crystal & space group & case & lab value & theory & result \\
\hline
Mo$_{5}$Si$_{3}$ & P6$_{3}$/mcm, no. 193 & - & - & DFT-PBE & D(E) averaged from about 0.4 eV below to about 0.4 eV above E$_{F}$ 0.837 states/eV per atom \\
1T-HfS$_{2}$ & P-3m1, no. 164 & freestanding sheet, 2L & bulk HfS2 (1T octahedral layered, P-3m1): band gap = 1.96 eV & HSE06@PBE & theoretical band-gap energy 2.16 eV \\
Ta2SiGe & Imm2 & Ga substituting for Si, 1 in 8 & - & DFT-PBE & lattice parameter along the a axis 3.231 Å; lattice parameter b 8.212 Å; lattice parameter c 5.010 Å; mean dopant–neighbour distance over the 12 closest atoms 2.885 Å; lattice volume change on a per-atom basis 0.150 % \\
Al$_{2}$AsP(010) surface & Cm, no. 8 & 6.0 Å thick & - & DFT-PBE & surface energy σ 0.84 J/m2 \\